First-principles data

HSE gives the cesium rubidium lead iodide CsRbPb2I6 (space group P4/mmm) (at 1.5 GPa) a theoretical smallest direct gap of 1.593 eV. TPSS gives HfSi4C5 (space group R3m) a theoretical smallest direct gap of 1.476 eV. LDA gives the beryllium cadmium oxide BeCd3O4 (space group P3m1) (remark: doubtful: the gap is so narrow that the bands may be crossed or inverted) a theoretical smallest direct gap of 0.129 eV. LAK gives In5Cl9 (space group R-3c) a theoretical smallest direct gap of 3.301 eV. In experiments on YTaO4 (C2/c) at ambient pressure, the optical gap is 5.0 eV (single crystal, absorption edge from Tauc plots of polarized transmittance). HSE06@PBE predicts that yttrium orthotantalate (YTaO4) (space group P-4m2) (at 10 GPa) has a theoretical smallest direct gap of 4.822 eV. PBE0@PBE predicts that a sheet of In5GaSe6 (+0.75% biaxial strain in its plane) has a theoretical smallest direct gap of 2.795 eV. GGA-PBEsol gives the lead cadmium sulfide Pb3CdS4 (space group R-3m) (fixed Pb3CdSe4 cell) a theoretical smallest direct gap of 0.687 eV. LAK predicts that Y2HfGeO7 (space group Cm) has a theoretical smallest direct gap of 4.926 eV. Measurements on unstrained CdInGaS4 (phase not stated) find a smallest direct gap of 2.85 eV (single crystal, 77 K, optical absorption edge). PBEsol+D3(BJ) predicts that the cadmium indium gallium sulfide CdInGaS4 (space group P222) (fixed CdInGaSe4 cell) has a theoretical smallest direct gap of 1.335 eV. GGA-PBEsol predicts that monoclinic H2CdO2 (uniaxial [100] strain of +2%, laterally clamped) has a theoretical smallest direct gap of 1.597 eV. When GaAl2N3 (alloy, P63mc) is measured, the band gap is 4.87 eV (film, optical transmittance and reflectance). GGA-PBE gives the gallium aluminum nitride GaAl2N3 (space group Cm) (+1% strain applied along the [100] axis) a theoretical smallest direct gap of 3.079 eV. Measurements on ScNbO4 (monoclinic wolframite-type, P2/c) find a band gap of 4.8 eV (powder, UV-vis diffuse reflectance). GW (G0W0@PBE) predicts that scandium orthoniobate (ScNbO4) (space group P-4m2) has a theoretical smallest direct gap of 3.284 eV. GGA-PBE predicts that a 2D sheet of Ga3TeS2 (uniaxial strain of +3% in the sheet plane, transverse to the shortest primitive vector) has a theoretical smallest direct gap of 1.430 eV. GGA-PBE predicts that the strontium titanium tin oxide Sr2TiSnO6 (space group P4/mmm) has a theoretical smallest direct gap of 2.303 eV. Experimentally, unstrained ZnS (2H, P63mc) has a band gap of 3.91 eV (2 K, gap at Gamma). GW (G0W0@PBE) gives wurtzite zinc monosulfide (space group P6_3mc) (ε_biax = -2.4% in the (0001) plane) a theoretical smallest direct gap of 3.423 eV. Measurements on unstrained CuGaO2 (Pna21) find a band gap of 1.47 eV (powder, diffuse reflectance absorption edge). HSEsol gives 2H-copper(I) gallium oxide (ε_biax = +2% in the (0001) plane) a theoretical smallest direct gap of 3.639 eV. HSE06@PBE gives OsPAs (space group Pmn21) a theoretical smallest direct gap of 1.714 eV. GW (G0W0@PBE) gives ordered Hf0.25Zr0.75O2 (space group P-4m2) (-2% strain applied along the [110] axis) a theoretical smallest direct gap of 5.708 eV. Experimentally, unstrained LiNbO3 (R3c) has a smallest direct gap of 3.8 eV (single crystal, optical absorption). HSE06@PBE predicts that paraelectric lithium metaniobate (uniaxial [1-100] strain of +3%, laterally clamped) has a theoretical smallest direct gap of 4.491 eV. GGA-PBEsol predicts that the yttrium scandium gallium nitride Y2ScGaN4 (space group P4mm) (fixed Y2ScInN4 cell) has a theoretical smallest direct gap of 0.427 eV. When Nb2O5 (orthorhombic, Pbam) is measured, the band gap is 3.5 eV. r²SCAN predicts that diniobium pentoxide (Nb2O5) (space group Cmmm) has a theoretical smallest direct gap of 2.487 eV. PBE0@PBE gives Ge4STeSe2 (space group Pm) (ε_biax = -0.5% in the (001) plane) a theoretical smallest direct gap of 1.827 eV. GGA-PBEsol gives PbTiO3 (space group R3m) a theoretical smallest direct gap of 2.212 eV. HSE06@PBE predicts that ordered Na0.25Rb0.75H (space group Pmmm) (+1% strain applied along the [010] axis) has a theoretical smallest direct gap of 3.336 eV. PBE+D3(BJ) gives ordered AlSe0.75S0.25 (space group P3m1) a theoretical smallest direct gap of 2.219 eV. PBE0@PBE gives Sn3GeO4 (space group C2/m) (at 3 GPa) a theoretical smallest direct gap of 3.255 eV. GGA-PBEsol gives ordered Ga0.875Al0.125P (space group P-4m2) a theoretical smallest direct gap of 1.427 eV. HSEsol predicts that HfZrGe2O8 (space group Cm) (fixed HfZrTi2O8 cell) has a theoretical smallest direct gap of 5.276 eV. SCAN predicts that the yttrium scandium nitride YSc2N3 (space group P4/mmm) has a theoretical smallest direct gap of 0.300 eV. LDA predicts that InAlPSb (space group Pmm2) (uniaxial [001] strain of -3%, laterally clamped) has a theoretical smallest direct gap of 0.475 eV. Measurements on InAs (wurtzite, P63mc) find a band gap of 0.44 eV (nanostructure, 300 K, polarized photocurrent spectroscopy). HSE predicts that wurtzite InAs (space group P63mc) has a theoretical smallest direct gap of 0.235 eV. Experiment gives CdS (P63mc) a band gap of 2.4 eV (295 K). r²SCAN gives greenockite (cadmium monosulfide) a theoretical smallest direct gap of 1.523 eV.